First-principles data

HSE06 predicts that GaKSb4 (Pnma, orthorhombic) has a computed least direct gap of 0.80 eV and a computed band gap with spin-orbit coupling of 0.70 eV.
HSE06+D3 gives Bi2TeS2 (R-3m, rhombohedral) a computed least direct gap of 1.77 eV, a density of 7.40 g/cm³ and an energy above competing phases of 93 meV/atom.
HSEsol predicts that InAsO3 (R3m, rhombohedral) has a computed least direct gap of 5.21 eV, a density of 5.21 g/cm³ and an energy above competing phases of 38 meV/atom.
r2SCAN gives Mg4Te3S (Pmm2, orthorhombic) a computed least direct gap of 2.46 eV.
HSE06 gives MgSr2BaSi2O8 (P-3m1, trigonal) a computed least direct gap of 6.90 eV.
HSE06 predicts that epsilon-VO(PO4) (Cc) has a computed least direct gap of 3.33 eV.
HSE06+D3 gives HgK4P2 (R-3m, rhombohedral) a computed least direct gap of 1.88 eV, a computed band gap with spin-orbit coupling of 1.79 eV, a density of 2.97 g/cm³ and an energy above competing phases of -38 meV/atom.
HSE06 predicts that Dion–Jacobson Ta2LaRbO7 has a computed least direct gap of 4.07 eV, a density of 6.84 g/cm³ and an energy above competing phases of 16 meV/atom.
HSE06 gives 3R-InAgO2 a computed least direct gap of 2.56 eV. As measured, it has a smallest direct gap of 3.0 eV (3-layer polytype, powder, diffuse reflectance).
r2SCAN+rVV10 predicts that La3SbTe3 (P2_1/m, monoclinic) has a computed least direct gap of 0.19 eV and a computed band gap with spin-orbit coupling of 0.06 eV.
HSE06 gives Hf3Sr2O8 (P-1, triclinic) a computed least direct gap of 5.39 eV, a computed band gap with spin-orbit coupling of 5.35 eV, a density of 7.81 g/cm³ and an energy above competing phases of 58 meV/atom.
HSEsol predicts that SmNaS2 (R-3m, rhombohedral) (remark: 4f levels left out) has a computed least direct gap of 3.75 eV and a computed band gap with spin-orbit coupling of 2.93 eV.
r2SCANh predicts that SrCdB2O5 (C2/c) has a computed least direct gap of 4.91 eV, a density of 4.71 g/cm³ and an energy above competing phases of -9 meV/atom.
HSE06 gives Cu3Ga3SnSe8 (P-4) a computed least direct gap of 1.22 eV.
HSE06 gives CaAl2Ge2O8 (P-1) a computed least direct gap of 5.85 eV and a computed band gap with spin-orbit coupling of 5.85 eV.
HSE06 predicts that ZnCdS2 (P-4m2, tetragonal) has a computed least direct gap of 2.52 eV, a computed band gap with spin-orbit coupling of 2.49 eV, a density of 4.45 g/cm³ and an energy above competing phases of 18 meV/atom.